{"formula": "L10 AuCu", "sg": "P4/mmm", "case": "+1% uniaxial strain along [110]", "xc": "PET-OMat-S (machine-learned potential)", "cell volume per atom [A^3/atom]": 14.9, "measured": "unstrained AuCu (P4/mmm): volume = 14.39 Å³/atom (diffraction)"}
{"formula": "RhTeS2", "sg": "C2/m", "xc": "HISS", "cell volume per atom [A^3/atom]": 20.7}
{"formula": "Ti4C3O", "sg": "Cmmm", "xc": "BLYP+U", "cell volume per atom [A^3/atom]": 10.8}
{"formula": "SnSi5C6", "sg": "P1", "xc": "PET-OMat-S (machine-learned potential)", "cell volume per atom [A^3/atom]": 11.8}
{"formula": "zincblende zinc(II) selenide", "xc": "Stillinger-Weber (force field)", "cell volume per atom [A^3/atom]": 22.8, "measured": "volume = 22.76 Å³/atom (diffraction)"}
{"formula": "InSn intermetallic", "sg": "P4/mmm, no. 123", "xc": "optB88-vdW", "cell volume per atom [A^3/atom]": 28.0}
{"formula": "LaAgSeTe", "sg": "R-3m", "xc": "r2SCANh", "cell volume per atom [A^3/atom]": 29.8}
{"formula": "Ti₂MoAl intermetallic", "sg": "P4₂/mmc, no. 131", "xc": "DFT-HSE06", "cell volume per atom [A^3/atom]": 15.8}
{"formula": "Ag2MgGeSe2Te2", "sg": "C2", "xc": "DFT-PBEsol", "cell volume per atom [A^3/atom]": 28.0}
{"formula": "caesium hexafluoroosmate(V)", "sg": "R3̄, no. 148", "xc": "AM05", "cell volume per atom [A^3/atom]": 19.8}
{"formula": "In2GaAlP4", "sg": "P3m1", "case": "at 8 GPa", "xc": "DFT-r2SCAN", "cell volume per atom [A^3/atom]": 21.1}
{"formula": "Cs2K2H3Br", "sg": "Pmmm", "xc": "PET-MAD-S 1.6 (machine-learned potential)", "cell volume per atom [A^3/atom]": 33.4}